Calculated properties

1. BaMnZnSe3 (No. 63), sulfur-for-selenium substitution (6-fold site), 1 of 18 replaced: r2SCAN50 (remark: not the ground state) calculated widest gap near the Fermi level 4.691 eV, calculated gap between filled and empty levels 4.691 eV, net spin moment of the cell 30 μB, largest spin moment on one atom 4.647 μB
2. hexagonal GaP, selenium-for-gallium substitution, 4.17% Se substitution: revPBE0 (remark: doubtful) calculated widest gap near the Fermi level 1.306 eV, calculated gap between filled and empty levels 1.306 eV [lab value: GaP (wurtzite, P63mc): band gap 2.13 eV (nanostructure, 4 K)]
3. Be2Sn2PAs3 (C2): GGA-PBEsol calculated widest gap near the Fermi level 0.596 eV, calculated gap between filled and empty levels 0.596 eV
4. Li4MoO5 (No. 2), hydrogen-for-oxygen substitution (site 2 of 5), 1 of 20 replaced: HSE (remark: doubtful) calculated widest gap near the Fermi level 2.093 eV